DFT results

When As₂CaMg₂ (P3̄m1, #164) is calculated with GGA-PBEsol (remark: without LO-TO splitting), the maximum zone-center phonon frequency (no LO-TO splitting) is 278 cm⁻¹.
We ran r²SCAN on Ag₂Br₆PTl (R3̄, #148) (remark: without LO-TO splitting) and found that its maximum zone-center phonon frequency (no LO-TO splitting) is 226 cm⁻¹.
We ran GGA-PBEsol on beta-HgS (F4̄3m, #216) (remark: without LO-TO splitting) and found that its maximum zone-center phonon frequency (no LO-TO splitting) is 171 cm⁻¹. In the lab, HgS (F-43m) shows a highest zone-centre phonon of 177 cm⁻¹ (film, optical spectra).
We ran GGA-PBEsol on gamma′-Co₄N (uniaxial strain ε = -2% along [111]) (remark: without LO-TO splitting) and found that its maximum zone-center phonon frequency (no LO-TO splitting) is 658 cm⁻¹.
We ran rigid-ion Morse (force field) on rutile O₂Sn (P4₂/mnm, #136) (+3% (100) biaxial strain) (remark: without LO-TO splitting) and found that its maximum zone-center phonon frequency (no LO-TO splitting) is 830 cm⁻¹. As measured, unstrained O2Sn (rutile, P42/mnm) has a highest zone-centre phonon of 777 cm⁻¹ (single crystal, B2g mode).
We ran vdW-DF-cx on CsCl-type AlRh (uniaxial strain ε = +1% along [110]) (remark: without LO-TO splitting) and found that its maximum zone-center phonon frequency (no LO-TO splitting) is 291 cm⁻¹.
When Ba₂MgO₆Sb (Fm3̄m, #225) is calculated with vdW-DF2 (remark: without LO-TO splitting), the maximum zone-center phonon frequency (no LO-TO splitting) is 613 cm⁻¹.
We ran r²SCAN on zinc-blende CdTe (F4̄3m, #216) (under an applied pressure of 1 GPa) (remark: without LO-TO splitting) and found that its maximum zone-center phonon frequency (no LO-TO splitting) is 143 cm⁻¹. Experimentally, CdTe (F-43m) at ambient pressure has a highest zone-centre phonon of 141 cm⁻¹ (Raman scattering).
We ran r2SCAN+rVV10 on HfTe₂ (P6₃mc, #186) (+1% (0001) biaxial strain) (remark: without LO-TO splitting) and found that its maximum zone-center phonon frequency (no LO-TO splitting) is 185 cm⁻¹.
When MoO₆Zn₃ (R3, #146) ((0001)-plane biaxial strain: +2%, cell clamped out of plane) is calculated with GGA-PBEsol (remark: without LO-TO splitting), the maximum zone-center phonon frequency (no LO-TO splitting) is 808 cm⁻¹.
We ran GGA-PBEsol on Cs2MgPbSe4 (I-42m) (on the lattice of Cs2MgPbTe4) (remark: without LO-TO splitting) and found that its maximum zone-center phonon frequency (no LO-TO splitting) is 236 cm⁻¹.
We ran r²SCAN on Cl₅ORb₂W (I4mm, #107) (uniaxially strained by +1.5% along [001], zero transverse strain) (remark: without LO-TO splitting) and found that its maximum zone-center phonon frequency (no LO-TO splitting) is 970 cm⁻¹.
We ran r²SCAN on SrBaNI (P-6m2) (remark: without LO-TO splitting) and found that its maximum zone-center phonon frequency (no LO-TO splitting) is 406 cm⁻¹.
When MgPt₂ScY (I4̄m2, #119) (+1% (001) biaxial strain) is calculated with r²SCAN (remark: without LO-TO splitting), the maximum zone-center phonon frequency (no LO-TO splitting) is 337 cm⁻¹.
When Si (C2/m, #12) is calculated with r²SCAN (remark: without LO-TO splitting), the maximum zone-center phonon frequency (no LO-TO splitting) is 542 cm⁻¹. As measured, Si (diamond cubic, Fd-3m) has a highest zone-centre phonon of 520.4 cm⁻¹ (Raman spectroscopy).
We ran MACE-MPA-0 (machine-learned potential) on NiRh₄ (I4/m, #87) (remark: without LO-TO splitting) and found that its maximum zone-center phonon frequency (no LO-TO splitting) is 195 cm⁻¹.
We ran HSE on Cd3Se2Te (P3m1) (remark: without LO-TO splitting) and found that its maximum zone-center phonon frequency (no LO-TO splitting) is 195 cm⁻¹.
When AuLiLu₂O₂Te₂ (P4̄m2, #115) is calculated with GGA-PBEsol (remark: without LO-TO splitting), the maximum zone-center phonon frequency (no LO-TO splitting) is 493 cm⁻¹.
We ran HSE on Sb3AlN3P (P3m1) (remark: without LO-TO splitting) and found that its maximum zone-center phonon frequency (no LO-TO splitting) is 660 cm⁻¹.
We ran SevenNet-0 (machine-learned potential) on Br₆CsGeSc (P312, #149) (remark: without LO-TO splitting) and found that its maximum zone-center phonon frequency (no LO-TO splitting) is 211 cm⁻¹.
When NiAs-type STi is calculated with HSE (remark: without LO-TO splitting), the maximum zone-center phonon frequency (no LO-TO splitting) is 355 cm⁻¹.
When Ca₂SrZn (P4/mmm, #123) is calculated with HSE12s (remark: without LO-TO splitting), the maximum zone-center phonon frequency (no LO-TO splitting) is 145 cm⁻¹.
When CdHg₄MgTe₆ (P3m1, #156) (+1.5% (0001) biaxial strain) is calculated with r²SCAN (remark: without LO-TO splitting), the maximum zone-center phonon frequency (no LO-TO splitting) is 251 cm⁻¹.
When Al₂CsKPb₂ (P4mm, #99) (in the CsKIn₂Pb₂ lattice) is calculated with SevenNet-0 (machine-learned potential) (remark: without LO-TO splitting), the maximum zone-center phonon frequency (no LO-TO splitting) is 189 cm⁻¹.
We ran r²SCAN on Ga₄InP₃Sb₂ (R3m, #160) (-1.5% (0001) biaxial strain) (remark: without LO-TO splitting) and found that its maximum zone-center phonon frequency (no LO-TO splitting) is 365 cm⁻¹.
We ran GGA-PBEsol on I₆LaNa₂Tl (R3, #146) (under an applied pressure of 1 GPa) (remark: without LO-TO splitting) and found that its maximum zone-center phonon frequency (no LO-TO splitting) is 162 cm⁻¹.
We ran PET-OMAD-S (machine-learned potential) on Hf2NbMo3 (R-3m) (remark: without LO-TO splitting) and found that its maximum zone-center phonon frequency (no LO-TO splitting) is 322 cm⁻¹.
When NiRh₅ (P4/mmm, #123) is calculated with HSE (remark: without LO-TO splitting), the maximum zone-center phonon frequency (no LO-TO splitting) is 275 cm⁻¹.
When Cu2TlBSe4 (I-4) is calculated with r²SCAN (remark: without LO-TO splitting), the maximum zone-center phonon frequency (no LO-TO splitting) is 509 cm⁻¹.
When Al₂AsB₃P₄ (R3m, #160) is calculated with PET-MAD-S 1.6 (machine-learned potential) (remark: without LO-TO splitting), the maximum zone-center phonon frequency (no LO-TO splitting) is 747 cm⁻¹.
When Ge₅SiSn₄ (Imm2, #44) (-1% (010) biaxial strain) is calculated with MACE-MPA-0 (machine-learned potential) (remark: without LO-TO splitting), the maximum zone-center phonon frequency (no LO-TO splitting) is 276 cm⁻¹.
When Ag₂Ba₂S₂Se (C2/m, #12) (+1.5% (001) biaxial strain) is calculated with SevenNet-l3i5 (machine-learned potential) (remark: without LO-TO splitting), the maximum zone-center phonon frequency (no LO-TO splitting) is 196 cm⁻¹.